Simulation summary

Ti4O7 (P-1) / PBE+D3 / a-axis length 5.578 Å / unit-cell parameter b 6.893 Å / lattice parameter c 7.115 Å / α 64.28 ° / lattice parameter β 71.30 ° / unit-cell parameter γ 75.24 ° [expt.: a = 5.593 Å (X-ray diffraction, on the paper's own axes)]
rocksalt NiO / optB86b-vdW / a-axis length 4.158 Å [expt.: a = 4.18 Å (NaCl type, phase in directionally solidified NiO-Gd2O3 eutectic, X-ray diffraction)]
PbBi2S4 (Pnma) / HSE06 (remark: it relaxed far from the starting structure) / a-axis length 12.303 Å / unit-cell parameter b 4.035 Å / lattice parameter c 14.778 Å [expt.: a = 11.742, b = 4.081, c = 14.522 Å (diffraction, on the paper's own axes)]
α-MoSi2 (I4/mmm) / HSE06+D3 / a-axis length 3.146 Å / lattice parameter c 7.712 Å [expt.: a = 3.2, c = 7.86 Å (C11b)]